DFT results

crystal  symmetry  system  expt.  functional  remark  calculated band gap [eV]
rock-salt PbSe  -  -  band gap = 0.26 eV (rocksalt, direct)  r2SCANh  -  1.0
alpha-Ta2C  No. 164  -  band gap = 0 eV (a metal, no gap)  HSEsol  -  0.0
Se1 Te1 Zr2  No. 26  -  -  DFT-HSE06  -  0.0
YNi2In  Pmma  -  -  DFT-HSE06  -  0.0
Ge1 Ni2 Si1 Ti1  No. 107  superlattice, 1/1 stacking  -  DFT-PBEsol  -  0.0
hcp Au  No. 194  -  Au (Fm-3m): band gap = 0 eV (a metal, no gap)  DFT-PBEsol  -  0.0
Sc2 Se3  -  2D form, bilayer, 180° twist, Se above subsurface Se  -  mTASK  -  2.6
CoNi3Se4  P-43m  -  -  r2SCAN+rVV10  -  0.0
Gd2 K1 Rb1 S2 Se2  No. 6  superlattice, 2/2 stacking  -  DFT-HSE06  doubtful: the k-points may have missed a band edge, or a crossing of bands  2.6
Co1 Pd3  No. 194  -  -  optPBE-vdW  -  0.0
K1 Na1 Nb2 O6  No. 123  superlattice, 1/1 stacking  -  DFT-HSE06  -  2.9
Co1 Fe1 Mg1 Nb1  No. 129  superlattice, 1/1 stacking  -  DFT-r2SCAN  -  0.0
Hf1 Mo2 N4 Ti1 V4  No. 31  superlattice, 2/2 stacking  -  DFT (LDA)  -  0.0
Fe1 La1 Pd1 Sb2  No. 129  -  -  DFT-r2SCAN  -  0.0
TaNbS4  R3m  1 + 1 superlattice  -  PBEsol+DMFT  -  0.0
Ca2 S3 Se3 Sn4  No. 13  superlattice, 2/2 stacking  -  DD-r2SCANH  doubtful: differences from other cells or methods may come from unequal k-meshes, smearings or other settings  0.9